Computed values

ZnInGeAs3 (Cm)
functional: v2-sregTM
density of states within about 0.2 eV of the Fermi level: 0.018 states/eV per atom

HfTaSeTe3 (Pm), -2% biaxial strain in the (001) plane
functional: DFT-HSE06
theoretical band gap: 0.0 eV

YTeSe2O (P4/nmm)
functional: DFT-r2SCAN
density of states within about 0.2 eV of the Fermi level: 0.138 states/eV per atom

BaTiSe3 (P4mm)
functional: MACE-MPA-0 (machine-learned potential)
formation energy: -1.4 eV/atom

NbSn3Se8 (P3m1)
functional: DFT (LDA)
remark: doubtful: the average over energy may be far from the value at the Fermi level itself, and can even change the other way
density of states within about 0.4 eV of the Fermi level: 0.258 states/eV per atom

InAlPAs (P3m1)
functional: DFT-PBEsol
theoretical band gap: 0.8 eV

wurtzite germanium carbide, biaxial ε∥ = -1.5%, (0001) plane
functional: GLLB-SC
theoretical band gap: 3.6 eV

copper(I) gallium oxide (Pna2_1), biaxial ε∥ = -2.4%, (010) plane
functional: DFT-HSE06
lattice constant a: 5.294 Å
lattice constant b: 6.760 Å
lattice constant c: 5.241 Å
density: 5.853 g/cm³
mean distance to the nearest neighbour: 1.888 Å
shortest distance from Cu to its first shell of neighbours: 2.035 Å
expt.: CuGaO2 (Pna21): a = 5.46, b = 6.61, c = 5.274 Å (293 K, synchrotron powder X-ray diffraction, on the paper's own axes); unstrained CuGaO2 (R-3m): density 6.034 g/cm³ (X-ray)

87R-carborundum, uniaxial strain ε = +0.75% along [1-100]
functional: DFT-HSE06
lattice constant a: 3.090 Å
lattice constant c: 218.5 Å
density: 3.221 g/cm³
mean distance to the nearest neighbour: 1.884 Å
shortest distance from Si to its first shell of neighbours: 1.883 Å
longest distance from Si to its first shell of neighbours: 1.891 Å
expt.: unstrained SiC (87R, R3m): a = 3.073, c = 218.657 Å; unstrained SiC (phase not stated): density 3.21 g/cm³ (platelets)

Ga2AlN2P (P6_3mc), ε = -4.5% along [1-100], all other strain components zero
functional: r2SCAN+rVV10
theoretical band gap: 0.0 eV

W2VO6 (P4_2/mnm)
functional: HISS
volume: 11 Å³/atom

Ag2MnTeO6 (R3)
functional: mBEEF
mean electron effective mass: 0.55 m_e

Rb2CaSe2O8 (R-3m)
functional: DFT-r2SCAN
mean electron effective mass: 0.52 m_e

MoWPt4Si6 (Pm), -1% biaxial strain in the (001) plane
functional: DFT-r2SCAN
lattice constant a: 5.445 Å
lattice constant b: 3.464 Å
lattice constant c: 9.264 Å
density: 11.68 g/cm³
mean distance to the nearest neighbour: 2.431 Å
shortest distance from Mo to its first shell of neighbours: 2.515 Å

Fe2PtCo2Ni2 (C2/m)
functional: DFT-PBEsol
net magnetic moment: 1.5 μB/atom

MoAu7 (P-6m2)
functional: DFT-r2SCAN
elastic constant C33: 258.0 GPa
elastic constant C44: 36.43 GPa
Poisson's ratio (Hill average): 0.403
longitudinal speed of sound in a polycrystal: 3.453 km/s
transverse speed of sound in a polycrystal: 1.390 km/s
elastic Debye temperature: 181.2 K